First-principles data

Compound  Symmetry  System  Method  Result  observed
MgZn$_2$S$_3$  Cmc2$_1$, orthorhombic  -  r²SCAN's harmonic phonons  zero-point shift of the gap at a fixed lattice, with r2SCAN's phonons -142 meV; shift of the gap at 300 K at a fixed lattice, with r2SCAN's phonons -257 meV  -
MgNi$_{12}$Al$_3$  P4/mmm, tetragonal  -  r²SCAN, from the optical spectrum  plasma energy of the free electrons 3.99 eV  -
Li$_2$Ba$_2$ThS$_5$  C2/m, monoclinic  -  r²SCAN+rVV10  density 4.57 g/cm³; energy above competing phases -8 meV/atom; cohesive energy 5.11 eV/atom  -
Ba$_2$Sr$_2$CaTi$_5$O$_{15}$  Amm2, orthorhombic  -  r²SCAN with independent particles and HSE06's gap, at 589 nm  birefringence at 589 nm, if that lies below the direct gap 0.057; refractive index at 589 nm, if that lies below the direct gap 2.26  -
Ta2Ni9Cu  C2/m  -  r²SCAN  net magnetic moment 0.00 μB per atom  -
Na$_2$BaSnS$_4$  I-42m, tetragonal  -  r²SCAN  formation energy -1.40 eV per atom  -
MgGaF$_5$  C222$_1$, orthorhombic  (130) surface plane  r²SCAN  surface energy 0.75 J/m²  -
CoAsS (cobalt arsenic sulfide)  Pmn2$_1$, orthorhombic  -  HSE06  calculated band gap 0.82 eV  CoAsS (cobaltite, Pca21): band gap = 0.5 eV
ordered BeTe$_{0.75}$Se$_{0.25}$  P-4m2, tetragonal  -  r²SCAN  density 4.87 g/cm³; energy above competing phases 28 meV/atom; cohesive energy 3.62 eV/atom  -
ordered ZnTe$_{0.25}$S$_{0.75}$  R3m, rhombohedral  temperature: 300, grain: 20, mass of: Zn, mass: 32.1  Boltzmann equation in r²SCAN+rVV10, with Zn's mass set to 32.1  mean lattice thermal conductivity in grains of 20 nm at 300 K by the Boltzmann equation in r2SCAN, with one element's mass changed 3.73 W/(m K)  -
SrTiB$_2$O$_6$  R-3, rhombohedral  temperature: 300  Boltzmann equation in PET-MAD, on a structure that the potential relaxed and DFT didn't  share of the lattice thermal conductivity that is tunnelling between modes at 300 K by the Boltzmann equation in a learned potential 9.89 %; share of the heat-carrying phonons' scattering that is by four-phonon collisions at 300 K by the Boltzmann equation in a learned potential 8.0 %; free path beyond which half of the heat is carried at 300 K by the Boltzmann equation in a learned potential 13.0 nm; lattice thermal conductivity along a at 300 K by the Boltzmann equation in a learned potential 5.02 W/(m K); lattice thermal conductivity along b at 300 K by the Boltzmann equation in a learned potential 5.02 W/(m K); lattice thermal conductivity along c at 300 K by the Boltzmann equation in a learned potential 3.42 W/(m K)  -
C14 Laves phase TiFe2  P63/mmc  -  r²SCAN  largest atomic moment 2.56 μB; magnetisation 1.00 T; size of the spin polarisation at Fermi level 11 %  ordered moment = 1.4 μB (for Fe, the largest, on the 6h site, at 4 K)